First-principles data

compound & space group & theory & G [GPa] & modulus of elasticity in tension [GPa] & measured \\
\hline
Os2SiS3 & P-1 & r2SCAN+rVV10 & 119 & 291 & - \\
NiFeMn$_2$Ge$_2$ & P2$_1$/m, no. 11 & r2SCAN meta-GGA & 47 & 126 & - \\
Ta2Ga3As & Amm2 & r2SCAN meta-GGA & 98 & 242 & - \\
Mo$_2$WV$_2$O$_{12}$ & P2$_1$/c, no. 14 & r2SCAN+rVV10 & 30 & 61 & - \\
SnRu$_2$Te & Pmn2$_1$, no. 31 & r2SCAN+rVV10 & 54 & 145 & - \\
MgCaSi & Pnma, no. 62 & DFT (PBEsol) & 42 & 99 & - \\
Al$_2$Ni$_8$Si & P4/mmm, no. 123 & r2SCAN meta-GGA & 88 & 231 & - \\
Ga$_2$Cs$_3$SiAsTe$_5$ & P$\bar{1}$, no. 2 & r2SCAN+rVV10 & 6 & 17 & - \\
NiBaC$_2$ & P4/nmm, no. 129 & DFT (PBEsol) & 23 & 62 & - \\
NbCrO$_4$ & I4$_1$md, no. 109 & r2SCAN meta-GGA & 107 & 278 & NbCrO4 (alloy, P42/mnm): shear modulus 100 GPa, Young's modulus 253 GPa \\
WO3 & P213 & r2SCAN+U & 30 & 82 & - \\
AlBeCsTe$_2$Se & C222$_1$, no. 20 & r2SCAN+rVV10 & 10 & 25 & - \\
Al$_{18}$Ga$_3$Nb$_5$ & Cmmm, no. 65 & r2SCAN meta-GGA & 95 & 228 & - \\
Sr8Ca7CrO16 & P-1 & r2SCAN meta-GGA & 62 & 153 & - \\
CuCsTeS$_3$ & P2$_1$3, no. 198 & r2SCAN+rVV10 & 4 & 10 & - \\
Au$_2$Ir$_4$Sc$_5$Na & P4/mmm, no. 123 & DFT (PBEsol) & 53 & 137 & - \\
Nb$_9$Ba$_4$HO$_{16}$ & P4/nmm, no. 129 & r2SCAN meta-GGA & 100 & 254 & - \\
Nd$_6$La$_{13}$O$_{28}$ & R$\bar{3}$m, no. 166 & r2SCAN meta-GGA & 45 & 120 & - \\
WBeN$_2$ & Pnnm, no. 58 & r2SCAN meta-GGA & 192 & 469 & - \\
V$_2$Ca$_5$O$_{10}$ & P2$_1$/c, no. 14 & r2SCAN+U & 34 & 88 & - \\
CsBa3O(N3)2F3 & C2/m & r2SCAN+rVV10 & 14 & 38 & - \\
RhNi$_7$As$_7$Se$_8$S & P1, no. 1 & r2SCAN meta-GGA & 59 & 147 & - \\
inverse spinel SnZn$_2$O$_4$ & P4$_1$22, no. 91 & r2SCAN meta-GGA & 65 & 172 & - \\
CoMnSi$_2$ & P2$_1$, no. 4 & r2SCAN meta-GGA & 114 & 288 & - \\